Within GW (G0W0@r²SCAN), Sc2InGaN4 [P3m1, trigonal] (under uniaxial strain of -0.8% in the [0001] direction) is found to have a calculated band gap E_g of 2.50 eV. Within GGA-PBEsol, Y2NS [R3m] (remark: without LO-TO splitting) is found to have an ω_max(Γ) of 406 cm^-1. Fr2NaGaF6 [Fm-3m, cubic] was studied in LDA+SOC, where its electron band mass equals 0.40 m_e. W8Hg [I4/mmm] (+1.2% uniaxial strain along [001]) was studied in r²SCAN (remark: without LO-TO splitting), where its ω_max(Γ) equals 213 cm^-1. BaSrCuSb2 [Cmc2_1, orthorhombic] was studied in MACE-MPA-0 (machine-learned potential), where its bulk modulus B equals 20 GPa. Within HSE, MoWB [Cmcm] is found to have a mean density of states in a window of roughly ±0.2 eV centred on E_F of 0.308 states/eV per atom. Within HSE, RhCo7 [Fm-3m, cubic] (lattice fixed to that of RhCu7) (remark: doubtful: the run may have ended in a false, metastable or unconverged electronic or spin state) is found to have a magnetization M of 1.82 μB per atom. Cs4Cu2AuAg [Pmm2] was studied in r²SCAN+SOC (remark: doubtful: it includes the strain energy of another functional's geometry), where its E_f equals 0.09 eV atom⁻¹. sodium sulfate (Na2SO4) [I-42m, tetragonal] was studied in HSE, where its calculated E_g (direct) equals 6.870 eV. Zr3GeO8 [I-42m, tetragonal] was studied in HSE06+BSE, where its binding energy E_b of the lowest-energy direct exciton equals 0.562 eV, its lowest dipole-allowed exciton energy equals 5.499 eV and its n_BSE(589 nm) equals 2.236. Within r²SCAN, HfSnPtSe6 [P312, trigonal] is found to have a calculated band gap E_g of 0.98 eV. calcium fluoride (CaF2) [Fm-3m, cubic] was studied in HSE, where its calculated band gap E_g equals 9.44 eV. As measured, it has a band gap of 11.8 eV. La3Zn2Ga [Cmmm, orthorhombic] was studied in PET-OMat-S (machine-learned potential), where its E_f equals -0.40 eV atom⁻¹. Within HSE, YCoP2 [I-4m2, tetragonal] is found to have a mean density of states in a window of roughly ±0.2 eV centred on E_F of 0.423 states/eV per atom, a mean Fermi speed of 5.839 10⁵ m/s, a Voigt–Reuss–Hill shear modulus of 82.21 GPa, an E_Hill of 206.0 GPa, an elastic modulus C11 of 234.9 GPa and an elastic modulus C12 of 90.28 GPa. Sb2Ga2S5Se [C2, monoclinic] was studied in HSE (remark: without LO-TO splitting), where its ω_max(Γ) equals 390 cm^-1. Pd2CuSn [I4/mmm, tetragonal] (-4.5% biaxial strain parallel to (010), zero out-of-plane strain) was studied in r²SCAN, where its mean density of states in a window of roughly ±0.2 eV centred on E_F equals 0.340 states/eV per atom, its mean Fermi speed equals 8.935 10⁵ m/s, its E_strain equals 76.00 meV/atom and its average in-plane stress (tensile positive) equals -20.05 GPa. Fr2KLaI6 [Fm-3m, cubic] was studied in HSE06+BSE (remark: doubtful), where its binding energy E_b of the lowest-energy direct exciton equals 1.510 eV, its lowest dipole-allowed exciton energy equals 2.994 eV and its n_BSE(589 nm) equals 1.993. Within rev-vdW-DF2, 2H-tungsten diselenide (under uniaxial strain of -0.5% in the [11-20] direction) is found to have an E_strain of 0.399 meV/atom and an axial stress under uniaxial loading (tensile positive) of -0.935 GPa. Fe2GaV [Fm-3m, cubic] (biaxial ε_∥ = -2.25%, (001) plane) was studied in GGA-PBEsol, where its atomic volume equals 11.0 Å³/atom. Within r²SCAN, KCuF2 [I-42d, tetragonal] is found to have an atomic volume of 15.3 Å³/atom. SiH [P-3m1, trigonal] was studied in PBEsol on HSE06 bands with spin–orbit coupling, where its out-of-plane (c-axis) hole mobility at 300 K equals 6.459 cm²/(V s). TiRhAs [F-43m] was studied in PBEsol+SOC, where its electron band mass equals 0.59 m_e. KNa2H3 [Immm, orthorhombic] was studied in HSE, where its calculated band gap E_g equals 4.04 eV. TaMnIrAl [F-43m, cubic] (under uniaxial strain of +0.75% in the [111] direction) was studied in LAK, where its atomic volume equals 14.5 Å³/atom.